First-principles data

| crystal | space group | case | measured | functional | remark | result |
|---|---|---|---|---|---|---|
| Sc2InAlN4 | P3m1 | 8 GPa | - | PET-OMAD-S (machine-learned potential) | - | mean atomic volume 12.2 A^3/atom |
| Fe4CoGa | P4/mmm | - | - | hybrid DFT (HSE06) | - | mean atomic volume 12.7 A^3/atom |
| Ti2SiGe | Pm | - | - | AM05 | doubtful: it includes the strain energy of another functional's geometry | ΔE_mix vs. Cmcm TiSi and Cmcm TiGe 14.12 meV per atom |
| beta-cristobalite SiO2 | I-42d | +4.5% biaxial strain in the (110) plane | unstrained SiO2 (P3221): volume 12.56 Å³/atom (diffraction) | Tersoff (force field) | - | mean atomic volume 16.4 A^3/atom |
| La2Pt4Zn3Ag | C222 | - | - | DFT (r2SCAN) | - | electronic DOS in a window of about ±0.4 eV centered on the Fermi energy 0.412 states/eV per atom; maximum zone-centre phonon frequency ω_max of the modelled cell 195.8 cm^-1; ΔE_mix vs. I4/mmm LaPt2Zn2 and I4/mmm LaPt2Ag2 7.348 meV per atom |
| BaNi3Zn2 | P6/mmm | - | - | hybrid DFT (HSE06) | - | mean atomic volume 16.4 A^3/atom |
| Ta4WRu | P4/mmm | - | - | DFT (r2SCAN) | - | calculated VBM–CBM gap 0.00 eV |
| Hf2Pt2AlSb | I-42d | - | - | revPBE0 | - | calculated direct gap Eg,dir 2.007 eV |
| AuGeP2 | I-42d | - | - | DFT-PBEsol | - | bulk modulus B0 90 GPa |
| Fe2CoGe | P4/mmm | +0.5% biaxial strain parallel to (100) | - | BEEF-vdW | - | calculated VBM–CBM gap 0.00 eV |
| ScTiO | P4/nmm | - | - | BLYP | - | calculated VBM–CBM gap 0.00 eV |
| SnGe8Pb3 | Pmm2 | 1.5 GPa | - | DFT-PBEsol | - | distance from germanium to the furthest atom in its first coordination sphere 2.682 Å; ΔV/V0 -2.797 % |
| Li2O | P42/mnm | +1% biaxial strain in the (001) plane | unstrained Li2O (Fm-3m): volume 8.18 Å³/atom (diffraction) | DFT (LDA) | - | mean atomic volume 9.2 A^3/atom |
| Sn2S3Se | P-1 | -0.8% biaxial strain parallel to (100) | - | rVV10 | - | mean atomic volume 24.8 A^3/atom |
| Al2SeS | P3m1 | - | - | BEEF-vdW | - | mean atomic volume 25.1 A^3/atom |
| In2AlP2As | I-4m2 | -0.8% biaxial strain parallel to (001) | - | DFT (r2SCAN) | - | strain energy 1.038 meV per atom; mean in-plane stress σ∥ (positive = tensile) -0.838 GPa |
| HfNb3CN3 | Pm-3m | - | - | BEEF-vdW | - | electronic DOS in a window of about ±0.2 eV centered on the Fermi energy 0.491 states/eV per atom |
| Na2Ca2PAs | P4mm | - | - | PBEsol+D3 | - | calculated VBM–CBM gap 1.12 eV |
| CdZn3O4 | P-4m2 | - | CdZn3O4 (alloy, P63mc): band gap 2.46 eV (film, near-band-edge luminescence) | hybrid DFT (HSE06) | - | calculated direct gap Eg,dir 1.828 eV |
| Co4SiGe | P4/mmm | - | - | HISS | doubtful: the run may have ended in a false, metastable or unconverged electronic or spin state | maximum zone-centre phonon frequency ω_max of the modelled cell 369.9 cm^-1 |
| B4NPAs2 | P-4m2 | - | - | GFN1-xTB (tight binding) | without LO-TO splitting | highest phonon wavenumber at q = 0 (without LO–TO splitting) 832 cm^-1 |
| Sn4CdS3Se2 | I4mm | - | - | DFT-PBEsol | - | enthalpy of formation -0.46 eV/atom |
| TiIrRhPt | Pmmm | - | - | WC | - | calculated VBM–CBM gap 0.00 eV |
| NbTi5C6 | P-3m1 | - | - | r2SCAN+SOC | - | mean atomic volume 10.3 A^3/atom |